{"compound": "BaCuMg2Se4", "space_group": "Cmcm", "method": "r²SCAN", "formation energy per atom [eV atom⁻¹]": -1.3}
{"compound": "Cu3Se2", "space_group": "R3m", "method": "r²SCAN", "formation energy per atom [eV atom⁻¹]": -0.1, "experiment": "Cu3Se2 (P-421m): formation enthalpy -94.6 kJ/mol (powder, 298.15 K, EMF)"}
{"compound": "Cs3H2I", "space_group": "P-3m1", "method": "r2SCAN+rVV10", "formation energy per atom [eV atom⁻¹]": -0.8}
{"compound": "Mg8Ag2In", "space_group": "Imm2", "method": "r²SCAN", "formation energy per atom [eV atom⁻¹]": -0.1}
{"compound": "La5Co5Ga", "space_group": "Cmcm", "method": "r²SCAN", "formation energy per atom [eV atom⁻¹]": -0.1}
{"compound": "ScMg2Ag3", "space_group": "P4/mmm", "method": "r²SCAN", "formation energy per atom [eV atom⁻¹]": -0.2}
{"compound": "LaScCo10", "space_group": "Pmmm", "method": "r²SCAN", "formation energy per atom [eV atom⁻¹]": 0.0}
{"compound": "W3MoTe6Se2", "space_group": "P-6m2", "method": "r2SCAN+rVV10", "formation energy per atom [eV atom⁻¹]": -0.2}
{"compound": "Au2Zn2In", "space_group": "P4/mbm", "method": "r²SCAN", "formation energy per atom [eV atom⁻¹]": -0.2}
{"compound": "Ta3Nb4Mo", "space_group": "P4/mmm", "method": "r²SCAN", "formation energy per atom [eV atom⁻¹]": 0.0}
{"compound": "ScRhGa2", "space_group": "Cmcm", "method": "r²SCAN", "formation energy per atom [eV atom⁻¹]": -0.8}
{"compound": "Cs6H2BrF3", "space_group": "C2/m", "method": "r2SCAN+rVV10", "formation energy per atom [eV atom⁻¹]": -1.9}
{"compound": "Sr7Mg", "space_group": "Fm-3m", "method": "r²SCAN", "formation energy per atom [eV atom⁻¹]": 0.0}
{"compound": "Nb2MnRu", "space_group": "Fm-3m", "method": "r²SCAN", "formation energy per atom [eV atom⁻¹]": -0.1}
{"compound": "PbGeSbO6", "space_group": "P-31c", "method": "r²SCAN", "formation energy per atom [eV atom⁻¹]": -1.5}
{"compound": "ThB4", "space_group": "P4/mbm", "method": "r²SCAN", "formation energy per atom [eV atom⁻¹]": -0.7, "experiment": "formation enthalpy -217.6 kJ/mol (tetragonal, 298 K)"}
{"compound": "Cs4CaNp3O12", "space_group": "Im-3m", "method": "r2SCAN+U", "formation energy per atom [eV atom⁻¹]": -2.8}
{"compound": "KLuFeO3", "space_group": "Cmcm", "method": "r2SCAN+U", "formation energy per atom [eV atom⁻¹]": -2.4}
{"compound": "Hf3AsN", "space_group": "Cmcm", "method": "r²SCAN", "formation energy per atom [eV atom⁻¹]": -1.3}
{"compound": "AgAu4Zn8", "space_group": "Pmm2", "method": "r²SCAN", "formation energy per atom [eV atom⁻¹]": -0.1}
{"compound": "BaIr2", "space_group": "P6/mmm", "method": "r²SCAN", "formation energy per atom [eV atom⁻¹]": -0.2}
{"compound": "Hf3TiSn2C2", "space_group": "P3m1", "method": "r²SCAN", "formation energy per atom [eV atom⁻¹]": -0.8}
{"compound": "Na3Hg2", "space_group": "P42/mnm", "method": "r²SCAN", "formation energy per atom [eV atom⁻¹]": -0.2, "experiment": "formation enthalpy -96 kJ/mol, or -0.199 eV/atom (298 K)"}
{"compound": "Na6Ge2S7", "space_group": "C2/c", "method": "r²SCAN", "formation energy per atom [eV atom⁻¹]": -1.1}
{"compound": "NbGe", "space_group": "P2_12_12_1", "method": "r²SCAN", "formation energy per atom [eV atom⁻¹]": -0.4}
{"compound": "LiBaPmSe3", "space_group": "P2_1/m", "method": "r2SCAN+rVV10", "formation energy per atom [eV atom⁻¹]": -2.1}
{"compound": "Tl3Nd3NpS8", "space_group": "R-3m", "method": "r2SCAN+rVV10", "formation energy per atom [eV atom⁻¹]": -1.7}
{"compound": "Zr2TaRh", "space_group": "P4/mmm", "method": "r²SCAN", "formation energy per atom [eV atom⁻¹]": -0.4}
{"compound": "K2MnZr3S8", "space_group": "R3m", "method": "r2SCAN+rVV10", "formation energy per atom [eV atom⁻¹]": -1.7}
{"compound": "Zr4GaAl", "space_group": "P4/mcc", "method": "r²SCAN", "formation energy per atom [eV atom⁻¹]": -0.4}
{"compound": "MnNiZn2", "space_group": "I4/mmm", "method": "r²SCAN", "formation energy per atom [eV atom⁻¹]": -0.2}
{"compound": "LaRhCuSi2", "space_group": "I-4m2", "method": "r²SCAN", "formation energy per atom [eV atom⁻¹]": -0.8}